{"compound": "tetragonal perovskite TiPbO3", "method": "HSEsol", "formation energy [eV/atom]": -2.45, "measured": "formation enthalpy -1198.7 kJ/mol (macedonite, 298.15 K)"}
{"compound": "CoF2", "space_group": "P42/mnm", "method": "BEEF-vdW, with its ensemble's spread", "formation energy [eV/atom]": -1.91, "measured": "formation enthalpy -692 kJ/mol (single crystal, 298 K)"}
{"compound": "AlB2-type MgB2", "space_group": "P6/mmm, hexagonal", "method": "DFT-HSE06", "formation energy [eV/atom]": -0.12, "measured": "formation enthalpy -51.5 kJ/mol, or -0.178 eV/atom (calorimetry)"}
{"compound": "cotunnite-type BaBr2", "method": "DFT-r2SCAN", "formation energy [eV/atom]": -2.55, "measured": "formation enthalpy -757.3 kJ/mol (298 K)"}
{"compound": "CaB6", "space_group": "Pm-3m, cubic", "method": "DFT-r2SCAN", "formation energy [eV/atom]": -0.48, "measured": "formation enthalpy -28.6 kcal/mol (298 K)"}
{"compound": "ZrCl4", "space_group": "P2/c, monoclinic", "method": "optB88-vdW", "formation energy [eV/atom]": -2.08, "measured": "formation enthalpy -230 kcal/mol (298 K)"}
{"compound": "α-Co2Si", "method": "DFT-r2SCAN", "formation energy [eV/atom]": -0.32, "measured": "formation enthalpy -114 kJ/mol, or -0.394 eV/atom (298 K)"}
{"compound": "Bi2I4O13", "space_group": "P212121, orthorhombic", "method": "revTPSS", "formation energy [eV/atom]": -0.60}